[DFT (PBE)] Sr3Zr2O7 in I4/mmm: atomic volume = 15.3 Å3/atom
[SevenNet-l3i5 (machine-learned potential)] α′-CoFe, at 10 gigapascals: atomic volume = 10.1 Å3/atom [observed: CoFe (Pm-3m) at ambient pressure: volume 11.66 Å³/atom (diffraction)]
[DFT (PBE)] simple cubic Bi: atomic volume = 35.2 Å3/atom [observed: Bi (R-3m): volume 35.38 Å³/atom (diffraction)]
[DFT-LDA] Ga2AlSbAs2 in Cm, ε_biax = +1% in the (001) plane: atomic volume = 24.3 Å3/atom
[DFT (PBEsol)] ordered Ba2MgInSi1.5Ge0.5 in Fmm2, under uniaxial strain of -1% in the [001] direction: atomic volume = 29.6 Å3/atom
[PET-MAD-S 1.6 (machine-learned potential)] Pd2Ni2AuIn5 in Pm: atomic volume = 18.6 Å3/atom
[Tersoff (force field)] 19H-SiC: atomic volume = 10.4 Å3/atom [observed: volume 10.34 Å³/atom (diffraction)]
[DFT (PBEsol)] monoclinic Ba2BiTaO6: atomic volume = 15.7 Å3/atom